Computed values

Zn3S2Se (100) [Imm2] (3.9 Å film) was studied in DFT (PBEsol), where its E_surf equals 0.40 J/m^2.
A neutral Ta antisite on the W site in TaWS4 [P-6m2] (24-atom cell, from the pure elements) was studied in PBE+D3(BJ), where its E_f equals -0.70 eV.
Within SevenNet-0 (machine-learned potential), Cd3Ga2GeO8 [Cm] is found to have a mean atomic volume of 12.7 Å³/atom.
Measurements on CdS (P63mc) find a volume of 25.12 Å³/atom (diffraction). Within PET-OMAD-S (machine-learned potential), greenockite (CdS) is found to have a mean atomic volume of 24.8 Å³/atom.
Within DFT (PBEsol), the (101) surface of RbAu4In2 [I4/mcm] (6.0 Å film) is found to have an E_surf of 0.65 J/m^2.
ordered Mg0.5Zn0.5O (11-20) [P3m1] (9.9 Å film) was studied in DFT (PBE), where its IP equals 5.77 eV.
A Li-for-Mg substitution (next to 4 In and 8 Mg) in InAgMg6 [P4/mmm] (1 in 24) was studied in PET-OMat-S (machine-learned potential), where its ΔE_sub equals -0.33 eV.
Within HSE06 hybrid DFT, a Br-for-Se substitution (next to 2 Sn and 1 V) in SnVSe4 [P2/m] (25% Br) (remark: doubtful) is found to have a total magnetization of the cell of 1.493 μB and a maximum local spin moment of 1.770 μB.
A sheet of TiPS3 [R-3] (3 layers) was studied in optB86b-vdW (remark: doubtful: it includes the strain energy of another functional's geometry), where its cleavage energy equals 0.37 J/m^2.
NiP2O6 [P-31m] was studied in DFT (PBEsol) (remark: not the ground state), where its maximum local spin moment equals 1.633 μB.
Within r2SCAN meta-GGA, a neutral C vacancy in Hf2CN [R-3m] (32-atom cell, from the pure elements) (remark: doubtful: it includes the strain energy of another functional's geometry) is found to have an E_f of 2.19 eV.
ordered W0.5Mo0.5C (10-10) [P-3m1] (5.1 Å film) was studied in DFT (PBE), where its E_surf equals 2.44 J/m^2.
Pb4Sr6Ba6SO3 [Fmm2] was studied in SevenNet-0 (machine-learned potential), where its formation energy per atom equals -1.35 eV per atom.
Within DFT (PBE), CoF3 (10-10) [R-3c] (5.9 Å film) (remark: not the ground state) is found to have an E_surf of 0.25 J/m^2.
The (11-20) surface of WRu [R-3m] (8.3 Å film) was studied in DFT (PBE), where its electron work function equals 4.24 eV.
Within DFT (PBE), a neutral Sn interstitial in Sn2ZnMgO6 [R3] (40-atom cell, from the pure elements) is found to have an E_f of 5.65 eV.
When AlLaO3 (R-3c) is measured, a = 3.78 Å (perovskite) and the density is 6.51 g/cm³ (rhombohedral perovskite). Within DFT (PBEsol), rhombohedral AlLaO3 [R-3c] is found to have an a of 5.357 Å, a c-axis length of 13.06 Å, a volumetric mass density of 6.566 g/cm3, a mean nearest-neighbour distance of 2.018 Å and an average distance between Al and its 6 nearest neighbours of 1.901 Å.
Within DFT (PBE), ordered Hf0.5Zr0.5Ge (100) [Pmmn] (7.9 Å film) is found to have an electron work function of 3.84 eV.
SnSi2 (100) [I4_1/amd] (4.1 Å film, hydrogen-capped) was studied in DFT (PBEsol), where its E_vac − E_CBM equals 3.48 eV.
Within PBE+D3(BJ), a freestanding sheet of InBi2SbTe3Se3 [Cm] (2 layers) is found to have a cleavage energy of 0.42 J/m^2.
Within DFT (PBEsol), an Al-for-Sn substitution in SnNiCuAg [F-43m] (1 in 8) is found to have an a of 6.136 Å, an average of the 8 shortest interatomic distances from the doping site of 2.572 Å and a relative change in mean atomic volume of -1.407 %.
A neutral Se vacancy (site 3 of 3) in TiSn2S3Se3 [P3m1] (36-atom cell) was studied in DFT-LDA (remark: doubtful: the cells may differ in a second way, such as a distortion that only some of them made, so their differences needn't come from the stated change), where its theoretical energy gap between occupied and unoccupied states equals 0.192 eV.
Within DFT (PBEsol), TiHf2C3 (10-10) [P-3m1] (8.3 Å film) is found to have an E_surf of 4.17 J/m^2.
CdAs (001) [Pbca] (4.1 Å film) was studied in DFT-LDA, where its IP equals 4.74 eV.
ScYN2 (010) [C2/m] (6.6 Å film) was studied in DFT-LDA, where its IP equals 2.97 eV.
Bi2Sb2Te3S3 [Cm] was studied in PBE+D3(BJ), where its mean atomic volume equals 28.6 Å³/atom.
Within rVV10, a freestanding sheet of ordered Al0.25In0.75Se [P1] (1 layer) (remark: doubtful) is found to have an E_vac − E_CBM of 4.03 eV.
Within PBEsol+D3(BJ), a Cd-for-Mg substitution (next to 3 S and 1 Se) in ordered MgS0.5Se0.5 [R3m] (1 in 14) (remark: doubtful: it includes the strain energy of another functional's geometry) is found to have a ΔE_sub of 1.61 eV.
Within PBE0@PBE, Al4GaP3As2 (100) [Imm2] (4.0 Å film) is found to have an E_vac − E_CBM of 3.12 eV.
Ga2InAlAs4 [Pm] was studied in DFT (PBE), where its energy of mixing ΔE_mix (reference states: InGaAs2 and AlGaAs2, both in space group P3m1) equals 0.669 meV atom⁻¹.
A Cd-for-In substitution in AlGa2InO6 [R3] (1 in 4) was studied in DFT (PBEsol), where its a equals 5.074 Å, its c-axis length equals 13.61 Å, its average of the 6 shortest interatomic distances from the doping site equals 2.253 Å and its relative change in mean atomic volume equals 0.357 %.
An As-for-Se substitution in Ga3InSeS3 [P3m1] (1 in 4) was studied in DFT-LDA (remark: doubtful: the moment doesn't fit the electron count, so bands are partly filled on this k-mesh), where its theoretical largest eigenvalue gap in the neighborhood of the Fermi level equals 0.403 eV and its theoretical energy gap between occupied and unoccupied states equals 0.000 eV.